{"formula": "SnGe3Si2N8", "sg": "Pm", "case": "+3% biaxial (001) strain at constant perpendicular cell length", "xc": "DFT (PBEsol)", "remark": "doubtful", "hole effective mass mh* harmonically averaged over directions [m₀]": 1.395}
{"formula": "GaAlBAs3", "sg": "P63mc", "xc": "PBE+D3(BJ)", "formation energy [eV per atom]": 0.17}
{"formula": "cubic perovskite strontium hafnium oxide", "case": "at a pressure of 5 GPa", "xc": "DFT (r2SCAN)", "atomic volume [Å3/atom]": 13.6}
{"formula": "InGa2AlO6", "sg": "Cm", "xc": "DFT (PBE)", "formation energy [eV per atom]": -2.03}
{"formula": "dibismuth tritelluride", "sg": "R-3m", "case": "+2.4% biaxial strain parallel to (0001)", "xc": "MACE-MPA-0+D3(BJ) (machine-learned potential)", "remark": "without LO-TO splitting", "top zone-centre optical mode [cm^-1]": 149, "measured": "unstrained Bi2Te3 (tetradymite, R-3m): highest zone-centre phonon = 134 cm⁻¹ (Raman spectroscopy)"}
{"formula": "Sb2Te3", "sg": "Pnma", "case": "+1% biaxial strain in the (100) plane", "xc": "r²SCAN0", "calculated minimum direct energy gap [eV]": 1.533}
{"formula": "TaPbS2", "sg": "P63/mmc", "xc": "DFT (PBE)", "formation energy [eV per atom]": -0.87}
{"formula": "CoPd2NiGe4", "sg": "Pm", "case": "at a pressure of 12 GPa", "xc": "DFT (LDA)", "DOS within ~0.2 eV of EF [states/eV per atom]": 0.285}
{"formula": "In2CoF4", "sg": "I4/mmm", "xc": "DFT (PBEsol)", "magnetic moment [Bohr magnetons per atom]": 0.43}
{"formula": "SiC3", "sg": "P-6m2", "xc": "GFN1-xTB (tight binding)", "atomic volume [Å3/atom]": 12.2}
{"formula": "BAs", "sg": "P63/mmc", "xc": "DFT (LDA)", "atomic volume [Å3/atom]": 17.5, "measured": "BAs (F-43m): volume = 13.63 Å³/atom (diffraction)"}
{"formula": "RuCu", "sg": "R-3m", "xc": "MACE-MPA-0 (machine-learned potential)", "remark": "without LO-TO splitting", "top zone-centre optical mode [cm^-1]": 208}
{"formula": "Al6Sb5As", "sg": "Pm", "case": "uniaxial strain ε = -3% along [100]", "xc": "DFT (PBEsol)", "hole effective mass mh* harmonically averaged over directions [m₀]": 0.179, "ΔE vs. the undeformed cell [meV atom⁻¹]": 6.309, "axial stress under uniaxial loading (tensile positive) [GPa]": -2.346}
{"formula": "CaF2-type cobalt disilicide", "xc": "DFT (PBEsol)", "DOS within ~0.2 eV of EF [states/eV per atom]": 0.343, "average electron speed at the Fermi level [10⁵ m/s]": 7.453}
{"formula": "InScN2", "sg": "P3m1", "case": "in the unit cell of InGaN2", "xc": "DFT (LDA)", "electron effective mass m* [m₀]": 0.24}
{"formula": "Pb2ZrNbO6", "sg": "P4/mmm", "case": "uniaxial strain ε = -2.25% along [001]", "xc": "SCAN", "DOS within ~0.2 eV of EF [states/eV per atom]": 0.370}
{"formula": "GaAlSeS", "sg": "P3m1", "case": "+2.4% biaxial strain parallel to (0001)", "xc": "GW (G0W0@PBE)", "calculated Eg [eV]": 1.89}
{"formula": "LiHfZr2", "sg": "Pmm2", "xc": "MACE-MPA-0 (machine-learned potential)", "remark": "without LO-TO splitting", "top zone-centre optical mode [cm^-1]": 305}
{"formula": "CdZnS2", "sg": "P3m1", "case": "uniaxial strain ε = +1% along [11-20]", "xc": "DFT (PBEsol)", "calculated minimum direct energy gap [eV]": 1.163}
{"formula": "Au2PbSnO4", "sg": "P-3m1", "xc": "DFT (LDA)", "DOS within ~0.2 eV of EF [states/eV per atom]": 0.329}
{"formula": "ZrNb2PdSi4", "sg": "Pm", "xc": "DFT (PBE)", "remark": "doubtful: it includes the strain energy of another functional's geometry", "formation energy [eV per atom]": -0.51}
{"formula": "willemite-II trisilicon tetranitride", "sg": "I-43d", "case": "-1% biaxial strain parallel to (001)", "xc": "GFN1-xTB (tight binding)", "ΔE vs. the undeformed cell [meV atom⁻¹]": 1.953, "avg. in-plane stress (+ = tension) [GPa]": -3.001}
{"formula": "Fe3Al", "sg": "Fm-3m", "case": "at 12 GPa", "xc": "LAK", "magnetic moment [Bohr magnetons per atom]": 1.78, "measured": "Fe3Al (Fm-3m) at ambient pressure: saturation moment per atom = 1.3 μB"}
{"formula": "Ir2PtNiAl4", "sg": "Pm", "xc": "PET-OMat-S (machine-learned potential)", "compression modulus [GPa]": 180}